First-principles data

Q: What does PBE give for rock-salt NbC?
A: The volume is 11.2 Å3/atom.
In experiments on it, the volume is 11.16 Å³/atom (diffraction).

Q: What does GFN1-xTB (tight binding) give for Si5C3Ge2 (Cm) (+1.2% uniaxial strain along [001]) (remark: doubtful: this method may have relaxed the cell to another structure than the given one)?
A: The volume is 15.4 Å3/atom.

Task: estimate the rigid-ion Morse (force field) result for GeSnO₄ (Pmmm).
Answer: volume 10.7 Å3/atom

Task: estimate the revTPSS result for rock-salt HfN (Fm-3m).
Answer: volume 11.5 Å3/atom
When HfN (Fm-3m) is measured, the volume is 11.53 Å³/atom (diffraction).

Q: What does PET-MAD-S 1.6+D3(BJ) (machine-learned potential) give for Mg₂Cd₂HgS₅ (R3m) (-2.25% uniaxial strain along [0001])?
A: The volume is 23.9 Å3/atom.

Task: estimate the SevenNet-l3i5+D3(BJ) (machine-learned potential) result for Ge₃TiO₈ (C2/m).
Answer: volume 9.8 Å3/atom

Q: What does rVV10 give for InYAl₂N₄ (P4̄2m)?
A: The volume is 13.8 Å3/atom.

Task: estimate the PET-OMat-S (machine-learned potential) result for HfS2 (P21/c).
Answer: volume 20.5 Å3/atom

Q: What does rigid-ion Morse (force field) give for Ba₂TiSnO₆ (P4/mmm)?
A: The volume is 13.4 Å3/atom.

Task: estimate the PBE+D3 result for GaAl3P2As2 (R3m).
Answer: volume 21.9 Å3/atom

Q: What does PBE+U give for KMnAl10O17 (R3m)?
A: The volume is 11.2 Å3/atom.

Q: What does MACE-MPA-0 (machine-learned potential) give for TaSiC2 (P63mc) (+4.5% uniaxial strain along [1-100])?
A: The volume is 12.7 Å3/atom.

Task: estimate the SevenNet-l3i5 (machine-learned potential) result for LaScAl₂O₆ (R32).
Answer: volume 10.5 Å3/atom

Task: estimate the PET-OMat-S (machine-learned potential) result for InBN₂ (P3m1).
Answer: volume 10.8 Å3/atom

Task: estimate the PBEsol result for SiC (I-4m2) (-2% biaxial strain in the (001) plane).
Answer: volume 10.3 Å3/atom
In experiments on unstrained SiC (R3m), the volume is 10.35 Å³/atom (diffraction).

Q: What does SevenNet-0 (machine-learned potential) give for CdMg₄S₅ (R3m)?
A: The volume is 23.7 Å3/atom.